Computed values

DFT (LDA) gives trigonal SnSSe in P3m1 a volume per atom of 23 Å3/atom.
AM05 gives monoclinic TiTa2NbO8 in C2/m a volume per atom of 11 Å3/atom.
DFT (PBE) gives cubic cobalt monogermanide a volume per atom of 12 Å3/atom.
EAM (force field) gives tetragonal PtAu in P4/mmm a volume per atom of 17 Å3/atom.
DFT (PBE) gives hexagonal Cs3OI in P63/mmc a volume per atom of 44 Å3/atom.
DFT (PBE) gives cubic Al3BN4 in P-43m a volume per atom of 9 Å3/atom.
DFT (PBE) predicts that orthorhombic ordered Hf0.5Ti0.5Si2 in F222 has a volume per atom of 15 Å3/atom.
PET-OMat-S (machine-learned potential) gives tetragonal EuAl4 in I4/mmm a volume per atom of 21 Å3/atom.
PBE+D3(BJ) predicts that Sb2SeTe2 in R3m has a volume per atom of 30 Å3/atom. When Sb2SeTe2 (R-3m) is measured, the volume is 30.32 Å³/atom (302 K, diffraction).
DFT (r2SCAN) predicts that trigonal HfZrNbN3 in P3m1 has a volume per atom of 11 Å3/atom.
DFT (PBEsol) predicts that hexagonal Hf3Zn2CoGa3 in P-6 has a volume per atom of 16 Å3/atom.
PET-MAD-S 1.6 (machine-learned potential) predicts that Al4As3Sb in Pm has a volume per atom of 24 Å3/atom.
PET-OMat-S (machine-learned potential) gives orthorhombic Mn4Co2CuAuAl8 in Fmmm a volume per atom of 13 Å3/atom.
DFT (PBEsol) predicts that cubic ordered Sn0.375Si0.625 in P-43m has a volume per atom of 25 Å3/atom.
DFT (PBE) gives SiO2 in P6222 a volume per atom of 14 Å3/atom. In experiments on it, the volume is 13.23 Å³/atom (diffraction).
PET-OMAD-S (machine-learned potential) predicts that tetragonal InTe (indium monotelluride) in I4/mcm has a volume per atom of 31 Å3/atom. Measurements on InTe (Fm-3m) find a volume of 29.22 Å³/atom (diffraction).
MS2 predicts that tetragonal ordered Al0.5Ga0.5N in P4/mmm has a volume per atom of 9 Å3/atom.
DFT (PBEsol) predicts that rhombohedral GaAlNP in R3m has a volume per atom of 15 Å3/atom.
PBE+D3(BJ) gives BiSb3Te6 in Cm a volume per atom of 32 Å3/atom.
DFT (r2SCAN) predicts that In5AlP6 in Pmm2 has a volume per atom of 25 Å3/atom.
DFT (PBEsol) predicts that monoclinic Ga3In2AsSb4 in Cm has a volume per atom of 30 Å3/atom.
PET-MAD-S 1.6 (machine-learned potential) gives TiTaRu2 in P4/mmm a volume per atom of 15 Å3/atom.
DFT (PBE) gives CrB-type calcium monosilicide a volume per atom of 24 Å3/atom. When it is measured, the volume is 24.22 Å³/atom (diffraction).
revPBE+D3 gives Cd2PCl in R3m a volume per atom of 28 Å3/atom.